DFT results

compound & space group & method & volume [Å³ per atom] & lab value \\
\hline
CuAl$_2$O$_4$ spinel & - & MS2 & 9 & volume 9.33 Å³/atom (diffraction) \\
monoclinic ZnAs$_2$ & - & B3LYP & 25 & volume 23.29 Å³/atom (diffraction) \\
α-SnO & No. 129 & r2SCAN meta-GGA & 18 & volume 17.46 Å³/atom (diffraction) \\
FeSi-type OsSi & - & DFT-LDA & 13 & volume 13.22 Å³/atom (diffraction) \\
Hf$_3$Si$_2$ & No. 127 & optB86b-vdW & 18 & - \\
rock-salt ZrN & - & MS2 & 12 & volume 11.99 Å³/atom (diffraction) \\
fluorite-type SrF$_2$ & - & DFT (PBE) & 17 & volume 15.54 Å³/atom (diffraction) \\
calcite-type VBO$_3$ & - & revPBE+D3 & 9 & volume 8.64 Å³/atom (diffraction) \\